Within r2SCAN+rVV10, a (401)-oriented As1 Ge2 S2 surface (C2/m, monoclinic) (outermost layer S, subsurface Ge) is found to have a work function of 4.71 eV.
a (100)-oriented Cr23C6-type Co20Al3B6 surface (outermost layer B, subsurface 2 Al) was studied in DFT (r2SCAN), where its work function equals 4.56 eV.
A (0001) slab of Ti (titanium) (P6/mmm, hexagonal) (outermost layer Ti, subsurface 2 Ti) was studied in DFT (r2SCAN), where its work function equals 3.36 eV. In experiments on Ti (P63/mmc), the work function is 4.45 eV ((0001) face).
a (110)-oriented Al1 Hf5 Sn2 surface (I4/mcm, tetragonal) (outermost layer Hf2Sn2, subsurface 2 Hf) was studied in DFT (r2SCAN), where its work function equals 4.28 eV.
Within DFT (r2SCAN), the (0001) surface of SmAgSi (P-62m) (ending in Sm3Si over Ag3Si2) is found to have a work function of 3.42 eV.
Within DFT (r2SCAN), the (210) surface of PuSi (Pnma) (ending in Si over Pu) is found to have a work function of 3.50 eV.
a (11-1)-oriented Al11 Ga1 Mg17 surface (Cm, monoclinic) (outermost layer 2 Mg, subsurface 2 Al, Mg, 2 Mg, Mg and 3 Al) was studied in DFT (r2SCAN), where its work function equals 3.78 eV.
Within DFT (r2SCAN), the (10-11) surface of Cu4Ti7S16 (R3m) (ending in S (out of 3 S) over Cu) is found to have a work function of 5.78 eV.
The (001) surface of CuAl (P21/m) (ending in half a plane of Al over Al and Cu) was studied in DFT (r2SCAN), where its work function equals 4.45 eV.
a (010)-oriented Co2 La3 Sn7 surface (Cmmm, orthorhombic) (outermost layer LaSn, subsurface 2 Sn) was studied in DFT (r2SCAN), where its work function equals 3.23 eV.
A (01-11) slab of Yb2O2Se (ytterbium oxyselenide) (P-3m1, trigonal) (outermost layer O, subsurface Yb) was studied in DFT (r2SCAN), where its work function equals 5.38 eV.
Within DFT (r2SCAN), a (100)-oriented Fe1 Pt2 Zn1 surface (P4/mmm, tetragonal) (outermost layer FeZn, subsurface 2 Pt) is found to have a work function of 3.66 eV.